Computed values

tetragonal K₄Mg₄As₂BiSb (I4mm, tetragonal) by r2SCAN meta-GGA -> ΔHf -0.8 eV per atom
MgTiCuGa (Pmmm) by r2SCAN meta-GGA -> transverse sound velocity vt of the polycrystalline aggregate 2.821 km/s, θD^el 377.0 K
FeOCl, sheet by r2SCAN meta-GGA (remark: not the ground state) -> net magnetization 1.7 μB/atom
orthorhombic Ni₃B₂ (Immm, orthorhombic) by PET-OMat-S (machine-learned potential) -> mean atomic volume 9 Å³ per atom
orthorhombic Al₆PSb₅ (Pmmm, orthorhombic), at a pressure of 1.5 GPa by PET-OMat-S (machine-learned potential) -> mean atomic volume 21 Å³ per atom
orthorhombic Re₅Ga (Cmmm, orthorhombic) by r2SCAN meta-GGA -> computed Eg 0.0 eV
tetragonal In₃GaAs₄ (I4/mmm, tetragonal), at a pressure of 1.5 GPa by DFT-LDA -> computed Eg 0.0 eV [expt.: In0.75Ga0.25As (alloy, F-43m) at ambient pressure: band gap 0.57 eV (12 K, band-to-band photoluminescence peak)]
hexagonal MnNi₅ (P6̄2m, hexagonal), (0001) biaxial strain, ε = -1.5% by HSE06 hybrid DFT -> computed Eg 0.0 eV
trigonal RbCrTeO₆ (P312, trigonal), at a pressure of 5 GPa by mTASK -> computed Eg 0.8 eV
monoclinic Rh₅Ge (C2/m, monoclinic), at a pressure of 9 GPa by vdW-DF-cx -> electronic DOS in a window of about ±0.2 eV centered on the Fermi energy 1.126 states/eV per atom
cubic MgMnRh₂ (Fm3̄m, cubic) by DFT-LDA (remark: not the ground state; doubtful: it includes the strain energy of another functional's geometry) -> ΔHf -0.2 eV per atom
tetragonal YAg₂Ga₂ (I4/mmm, tetragonal) by HSE06 hybrid DFT -> lowest Γ-point phonon frequency excluding acoustic modes (imaginary reported as negative) 71.45 cm⁻¹
hexagonal CuIn₆Sb₂ (P6̄2m, hexagonal) by GGA-PBEsol (remark: doubtful) -> electronic DOS in a window of about ±0.2 eV centered on the Fermi energy 0.439 states/eV per atom
monoclinic PdNb₂S₆ (C2/m, monoclinic), at a pressure of 1.5 GPa by r2SCAN+D3(BJ) -> electronic DOS in a window of about ±0.2 eV centered on the Fermi energy 0.143 states/eV per atom
monoclinic SrGe₂I₆ (C2/m, monoclinic), (001) biaxial strain, ε = +2% by evGW0@r2SCAN -> computed Eg (direct) 3.593 eV
tetragonal Zr₅Mn₄Ru (P4/mmm, tetragonal) by mBEEF (remark: doubtful: it includes the strain energy of another functional's geometry) -> ΔHf -0.1 eV per atom
FeNi6Zn (P4/mmm) by MACE-MPA-0 (machine-learned potential) -> ΔHf -0.1 eV per atom
hcp La by SevenNet-l3i5 (machine-learned potential) -> B0 28 GPa [expt.: La (α, dhcp, P63/mmc): bulk modulus 27.9 GPa]
monoclinic Ta₃NbO₁₀ (Cm, monoclinic), at a pressure of 4 GPa by GW (G0W0 from PBEsol) -> computed Eg (direct) 3.279 eV
tetragonal VFe₂Ni₃ (P4/mmm, tetragonal), (001) biaxial strain, ε = +2.4% by PBEsol+DMFT -> largest persistent d-electron local moment in the paramagnet 2.235 Bohr magnetons, max. d-shell μ_inst 2.587 Bohr magnetons
AgCN (P6mm) by r2SCAN+D3(BJ) (remark: doubtful: it relaxed to a cell whose proportions differ from the given one's by over 8%) -> mean atomic volume 17 Å³ per atom
LuInSn2 (P4/nmm) by PET-OMAD-S (machine-learned potential) -> mean atomic volume 24 Å³ per atom
Heusler FeCo2Ge (Fm-3m), -2% biaxial strain in the (110) plane by DFT-LDA (remark: doubtful: the average over energy may be far from the value at the Fermi level itself, and can even change the other way) -> electronic DOS in a window of about ±0.2 eV centered on the Fermi energy 1.398 states/eV per atom
Sc6AlGaO2 (Fmmm), -1% uniaxial strain along [010] by MACE-MPA-0 (machine-learned potential) -> E(ε) − E(0) 0.695 meV/atom, uniaxial stress σ (positive in tension) -1.294 GPa